Calculated properties

N12 gives CuGaSn (space group #216) a volume of 18.8 Å³/atom.
PET-OMat-S (machine-learned potential) gives LiNbO2 (space group P63/mmc) (+0.8% biaxial strain in the (11-20) plane) a volume of 10.0 Å³/atom. In experiments on unstrained LiNbO2 (P63/mmc), the volume is 9.66 Å³/atom (diffraction).
N12 gives ordered NbAs0.125P0.875 (space group #35) a volume of 15.3 Å³/atom.
vdW-DF-cx predicts that CsHf2N3 (space group #164) has a volume of 14.9 Å³/atom.
PET-OMAD-S (machine-learned potential) predicts that ordered Cd0.4Hg0.4Zn0.2Se (space group #8) ((001) biaxial strain, ε = +0.75%) has a volume of 27.3 Å³/atom.
HSE06+D3(BJ) gives TaMoS3Te (space group P3m1) a volume of 18.8 Å³/atom.
PET-OMat-S (machine-learned potential) predicts that ordered Cd0.2Mg0.8S0.8Se0.2 (space group #119) ((110) biaxial strain, ε = -4.5%) has a volume of 23.5 Å³/atom.
PBEsol+D3(BJ) gives ordered ZnSe0.2Te0.8 (space group #44) a volume of 26.8 Å³/atom.